DFT results

rhombohedral cesium germanium tribromide (R3m, no. 160), on the r2SCAN+rVV10 structure | QSGW with the vertex | theoretical E_gap 2.41 eV
orthorhombic Ba3Ho2P4S16 (Pbcn, no. 60) | PBE+D3 | heat of formation -1.25 eV/atom
CsCl-type thallium(I) iodide (Pm-3m, no. 221) | r2SCAN+D3 | theoretical minimum direct band gap 2.42 eV [expt.: TlI (Cmcm): band gap 2.79 eV]
LuPd3 (Pm-3m) | DFT (r2SCAN) | volume per atom 16.7 Å³ per atom [expt.: volume 16.43 Å³/atom (diffraction)]
Rb5Li6B11O22 (C2) | DFT (PBE) | heat of formation -2.34 eV/atom
forsterite (magnesium orthosilicate) (Pnma, no. 62) | RPBE | volume per atom 11.1 Å³ per atom [expt.: volume 10.34 Å³/atom (diffraction)]
C15 ScNi2 | PET-OMat (a learned potential that was trained on PBE), at its own relaxed structure and not DFT's | volume per atom 13.7 Å³ per atom [expt.: volume 13.84 Å³/atom (diffraction)]
α-tungsten hexachloride | MACE-MPA-0 (a learned potential that was trained on PBE), at its own relaxed structure and not DFT's | heat of formation -0.85 eV/atom [expt.: formation enthalpy -602.5 kJ/mol (298 K)]
monoclinic tungsten violet oxide (W18O49) (P2/m, no. 10) | DFT (PBEsol) | magnetization M 0.00 μB per atom
orthorhombic thallium tetrathiophosphate (Tl3PS4) (Pnma, no. 62) | SCAN | lattice constant a 8.859 Å | unit-cell parameter b 10.845 Å | c-axis length 9.096 Å [expt.: a = 8.733, b = 10.849, c = 8.959 Å (diffraction, on the paper's own axes)]
Mn5Si3-type Zr5Si3 (P63/mcm, no. 193) | DFT (PBE) | volume per atom 19.3 Å³ per atom [expt.: volume 18.71 Å³/atom (diffraction)]
B1 lead(II) telluride | rev-vdW-DF2 (remark: without LO-TO splitting) | maximum zone-center phonon frequency (no LO-TO splitting) 38 cm-1 [expt.: highest zone-centre phonon 31.69 cm⁻¹ (300 K, zone-centre TO phonon)]
double perovskite Ba2EuSbO6 | r2SCAN+D3 | heat of formation -2.80 eV/atom
tongbaite (chrome carbide) | revPBE | lattice constant a 5.503 Å | unit-cell parameter b 2.799 Å | c-axis length 11.511 Å [expt.: a = 5.533, b = 2.829, c = 11.472 Å (diffraction, on the paper's own axes)]
rock-salt strontium telluride, on the r2SCAN+rVV10 structure | G0W0 from r2SCAN | theoretical E_gap 3.27 eV [expt.: smallest direct gap 3.6 eV (optical spectroscopy)]
cementite-type Pd3Si | vdW-DF2 | heat of formation -0.41 eV/atom [expt.: formation enthalpy -253 kJ/mol, or -0.655 eV/atom (298 K)]
Ni4B3 (Pnma) | optB88-vdW | volume per atom 8.5 Å³ per atom [expt.: volume 8.36 Å³/atom (diffraction)]
orthorhombic aluminum tungstate (Al2W3O12) (Pbcn, no. 60) | DFT (LDA) | theoretical E_gap 4.56 eV
monoclinic BaCuB2O5 (C2, no. 5) | DFT (PBE) | high-frequency relative permittivity 3.96
β-lead(IV) oxide | HSEsol | theoretical E_gap 0.31 eV [expt.: optical gap 1.7 eV (β)]
orthorhombic CsGdHgSe3 (Cmcm, no. 63) | revPBE+D3 (remark: in its own antiferromagnetic order) | magnetization M 0.00 μB per atom
rock-salt lanthanum antimonide | RPBE | volume per atom 36.1 Å³ per atom [expt.: volume 33.93 Å³/atom (diffraction)]
trigonal cesium antimony bromide (Cs3Sb2Br9) (P-3m1, no. 164) | r2SCAN, corrected for spin-orbit coupling | heat of formation -1.34 eV/atom
rock-salt sodium bromide, on the r2SCAN+rVV10 structure | an optimally tuned hybrid with spin-orbit coupling | theoretical minimum direct band gap 7.43 eV [expt.: band gap 7.5 eV (NaCl structure, approximate value)]
zircon-type thulium orthophosphate | r2SCANh | elastic tensor component C33 410 GPa | elastic tensor component C44 89.4 GPa | elastic tensor component C66 23.4 GPa [expt.: C44 67 GPa (zircon, earlier measurement), C66 16 GPa (zircon, earlier measurement)]
double perovskite Ba2CoWO6 | revPBE | volume per atom 13.9 Å³ per atom [expt.: volume 13.30 Å³/atom (diffraction)]
cadmoselite (cadmium selenide) | PBE0 | high-frequency relative permittivity 5.92 [expt.: electronic permittivity 6.2]
rhombohedral boron suboxide (B6O) (R-3m, no. 166) | AM05 | incompressibility 232 GPa [expt.: bulk modulus 221 GPa (ceramic, 298 K, with <1% B2O3, extrapolated to zero porosity)]
rhombohedral chromium(III) bromide (CrBr3) (R-3, no. 148) | r2SCAN+rVV10 | volume per atom 26.5 Å³ per atom [expt.: volume 25.74 Å³/atom (diffraction)]
theta-copper dialuminide | revPBE | volume per atom 15.2 Å³ per atom [expt.: volume 14.96 Å³/atom (diffraction)]
rock-salt barium monoxide | PET-OMat (a learned potential that was trained on PBE), at its own relaxed structure and not DFT's | volume per atom 22.1 Å³ per atom
Na2ZnGe2Se6 (I4/mcm), on the r2SCAN+rVV10 structure | r2SCANh | theoretical E_gap 2.22 eV [expt.: Na2ZnGe2Se6 (tetragonal): band gap 2.36 eV]